DFT results

Q: What does PBEsol give for Al2Hf6CN (space group C2/m)?
A: The DOS near EF (about ±0.4 eV) is 0.536 states/eV per atom.

Task: estimate the PET-MAD-S 1.6 (machine-learned potential) result for PtIr6 (space group R-3m).
Answer: shear modulus (VRH average) 161.2 GPa, aggregate Young's modulus Y (VRH) 403.4 GPa, C11 507.6 GPa, C12 166.1 GPa, C13 142.9 GPa and C33 515.0 GPa

Q: What does RPBE give for a (1 1 0)-oriented AuLa surface (space group Pm-3m) (15.8 Å film)?
A: The work function is 2.6 eV.

Q: What does LDA give for PtZrSi2 (space group Pmn21)?
A: The formation enthalpy is -0.8 eV atom⁻¹.

Task: estimate the PBE result for a film with its surfaces parallel to the (110) planes of FeN (about 9 Å thick).
Answer: work function 5.0 eV

Q: What does PBEsol give for a neutral silicon vacancy (V_Si) (next to 2 Mo, 5 Si and 3 W) in MoW2Si6 (space group C2/m) (27-atom cell)?
A: The DOS near EF (about ±0.4 eV) is 0.350 states/eV per atom.

Task: estimate the PBEsol result for a neutral nitrogen vacancy (V_N) (next to 3 Nb and 3 Ti) in MoNbTi2N4 (space group P3m1) (32-atom cell, from the pure elements).
Answer: ΔEf 3.7 eV

Task: estimate the SevenNet-l3i5 (machine-learned potential) result for ordered In0.6Ga0.4As (space group Imm2).
Answer: formation enthalpy -0.3 eV atom⁻¹

Q: What does PBE+D3(BJ) give for CdPTe3 (space group C2/m)?
A: The mean bond length at the P site for 4-fold coordination is 2.411 Å.

Task: estimate the LDA result for substitutional bismuth on the germanium site (Bi_Ge) (site 1 of 2) in SnGe2SiO8 (space group Cmm2) (1 in 4) (remark: doubtful: it includes the strain energy of another functional's geometry).
Answer: substitutional energy 4.2 eV

Q: What does PBE give for substitutional tellurium on the phosphorus site (Te_P) in Pd8PI (space group P-4) (1 in 4)?
A: The DOS near EF (about ±0.4 eV) is 0.533 states/eV per atom.

Task: estimate the PBE+D3(BJ) result for a 2D sheet of HfSSe (space group C2/m) (2 layers).
Answer: energy of cleavage 0.4 J/m^2

Q: What does PBE give for substitutional tungsten on the molybdenum site (W_Mo) in MoTiN2 (space group P63/mmc) (1 in 8)?
A: The DOS near EF (about ±0.4 eV) is 0.531 states/eV per atom.

Task: estimate the HSE06 result for the (110) surface of zinc-blende AlP (space group F-43m) (5.8 Å film).
Answer: ionization energy 6.1 eV

Q: What does HSE06 give for a 2D sheet of Ge3H (with Cl for the outermost H)?
A: The ionization energy is 6.4 eV.

Task: estimate the PBE result for a (111) film of Fe (about 8 Å thick).
Answer: magnetic moment per atom 2.5 μ_B/atom

Task: estimate the PBEsol result for CuAg (space group P3m1).
Answer: DOS near EF (about ±0.2 eV) 0.287 states/eV per atom, Fermi-surface average of vF 11.21 10⁵ m/s, shear modulus (VRH average) 40.28 GPa, aggregate Young's modulus Y (VRH) 109.9 GPa, C11 196.3 GPa and C12 120.4 GPa

Q: What does HSE06@PBE give for a 2D sheet of As2S3?
A: The calculated largest energy gap near the Fermi level is 3.139 eV and the calculated energy of the lowest unoccupied state relative to the highest occupied state is 3.139 eV.

Q: What does MACE-MPA-0 (machine-learned potential) give for Cd3SSeTe (space group Imm2) (remark: without LO-TO splitting)?
A: The highest optical phonon frequency at Γ is 229 cm⁻¹.

Task: estimate the MACE-MPA-0 (machine-learned potential) result for neutral antisite silicon on the phosphorus sublattice (Si_P) (site 3 of 3) in a sheet of SiP (36-atom cell, P-rich).
Answer: ΔEf 1.4 eV

Task: estimate the PBEsol result for the (001) surface of W2Re (space group Fmmm) (19.9 Å film).
Answer: surface energy σ 3.6 J/m^2

Task: estimate the PBE+D3 result for a neutral Zn vacancy in MgZnO2 (space group P3m1) (36-atom cell, from the pure elements) (remark: doubtful: it includes the strain energy of another functional's geometry).
Answer: ΔEf 6.2 eV

Task: estimate the SCAN result for a 2D sheet of Pt4Se3S3Te2 (remark: doubtful).
Answer: E_vac − E_CBM 4.7 eV

Q: What does r²SCAN give for La2BiO2 (space group I4/mmm)?
A: The DOS near EF (about ±0.4 eV) is 0.162 states/eV per atom.

Task: estimate the HSE06@PBE result for the (110) surface of zinc-blende GaP (space group F-43m) (21.1 Å film).
Answer: calculated band gap 1.7 eV
As measured, bulk GaP (zincblende, F-43m) has a band gap of 2.25 eV (300 K).

Q: What does rev-vdW-DF2 give for a 2D sheet of rhombohedral GeSe (3 layers) (remark: doubtful)?
A: The ionization energy is 5.3 eV.
Experiment gives GeSe (orthorhombic (GeS-type, Pnma)) an ionisation energy of 5.47 eV (photoemission).

Q: What does PBEsol give for a neutral H interstitial in KHgAs (space group P63/mmc) (24-atom cell, from the pure elements)?
A: The ΔEf is 0.7 eV.

Task: estimate the PBE result for α′-Ga2S3 (space group Cc).
Answer: formation enthalpy -0.7 eV atom⁻¹
Measurements on it find a formation enthalpy of -122.8 kcal/mol (298 K).

Q: What does r²SCAN give for a (0 0 1)-oriented IrTiSi2 surface (space group P21/m) (6.0 Å film)?
A: The surface energy σ is 2.0 J/m^2.

Q: What does HSE06@PBE give for the (010) surface of Au2O3 (space group Fdd2) (6.4 Å film)?
A: The ionization energy is 7.4 eV.

Task: estimate the WC result for Pb3Sr (space group Pm-3m) (remark: doubtful).
Answer: DOS near EF (about ±0.4 eV) 0.458 states/eV per atom

Q: What does PBEsol give for K3ClI2 (space group C2/m) (under +2.4% of biaxial strain in the (11-20) plane (on the ordered crystal's own axes))?
A: The a-axis lattice constant is 8.429 Å, the b lattice parameter is 4.661 Å and the c lattice constant is 12.07 Å.